DFT results

r2SCAN+rVV10 run on K2RuOsO6 (R3, #146) finished: shear modulus = 33 GPa, Young's modulus = 87 GPa
DFT (r2SCAN) run on ordered MgHf0.5Zr1.5N3 (C2/m, #12) finished: shear modulus = 158 GPa, Young's modulus = 383 GPa
r2SCAN+rVV10 run on TlCu3In6GeSe13 (R3, #146), (01-12) facet (remark: may be polar) finished: surface energy = 0.52 J/m²
DFT (r2SCAN) run on ScZr3MoTc7 (P3m1, #156) finished: formation energy = -0.32 eV per atom
DFT (r2SCAN) run on ordered Hf1.5Zr0.5NbAl (Pmmm, #47) finished: largest atomic moment = 0.45 μB, magnetisation = 0.00 T, size of the spin polarisation at Fermi level = 0.00 %, lead of parallel spins over the best other order = -20 meV per magnetic atom
r2SCAN+rVV10 run on Mg2PtAg (Fm-3m, #225) finished: bulk modulus = 104 GPa
DFT (r2SCAN) run on ScAs (P-6m2) finished: density = 4.65 g/cm³, energy above competing phases = 313 meV/atom, states at Fermi level = 0.08 per eV per atom
DFT (r2SCAN) run on AuGaTe2 (I-42d) finished: volume = 30.1 Å³ per atom
r2SCAN+rVV10 run on BeGaAsTe (Pmn2_1, #31) finished: lowest optical vibration at Γ = 77 cm⁻¹, highest vibration at Γ, with the longitudinal shift = 542 cm⁻¹, largest principal static permittivity = 10.8
r2SCAN+rVV10 run on SiO(SO3) (Pna21), (011) surface finished: surface energy = 0.93 J/m²
phonons at Γ and the response to a field (r2SCAN+rVV10) run on OsW2Te4 (P1, #1) finished: static permittivity, as AMSET was given it = 18.2, polar phonon's effective energy = 19 meV
hybrid DFT (HSE06) run on PbBi4Mg2Ti3O15 (P1, #1) finished: formation energy = -2.14 eV per atom
DFT (r2SCAN) run on CoZn (C2221) finished: largest atomic moment = 1.88 μB, magnetisation = 0.80 T, size of the spin polarisation at Fermi level = 23 %, lead of parallel spins over the best other order = 75 meV per magnetic atom
DFT-PBEsol run on Li6Al2Si (P-3m1, #164), (01-11) facet finished: surface energy = 0.86 J/m²
r2SCAN+rVV10 run on SrHgSiS4 (Pnn2, #34) finished: formation energy = -1.17 eV per atom
r2SCAN+rVV10 run on KAcS2 (P4/mmm, #123), (001) facet finished: ionization energy = 2.31 eV
r2SCAN+U run on CrTiNbO6 (P-42_1m, #113) finished: volume = 10.7 Å³ per atom
DFT (r2SCAN) run on ordered Cs2Hg1.5Zn1.5GeSe6 (C2/c, #15) finished: magnetic moment = 0.00 μB per atom
r2SCAN+U run on Tl2TiO3 (Pnma, #62) finished: formation energy = -2.04 eV per atom
r2SCAN's bands fitted to HSE06's (with spin-orbit coupling) run on RbMo2O4 (P1, #1), temperature: 900, bands: hse06, carriers: electrons, doping: 19 finished: band gap of the bands used, in HSE06 with spin-orbit coupling = 1.14 eV
DFT-PBEsol run on DyCu2In (Fm-3m, #225), compare: mixture (remark: 4f levels left out) finished: volume in PBEsol = 17.33 Å³ per atom, formation energy in PBEsol = -0.353 eV per atom; vs measured: volume = 17.91 Å³/atom (diffraction)
DFT (r2SCAN) run on MgAlTi6N8 (Fm-3m, #225) finished: formation energy = -1.77 eV per atom
linear response in r2SCAN run on Ti3NbN4 (P-3m1, #164) finished: electron-phonon coupling λ = 0.55
r2SCAN+U run on BaVO3 (C222_1, #20) finished: formation energy = -2.90 eV per atom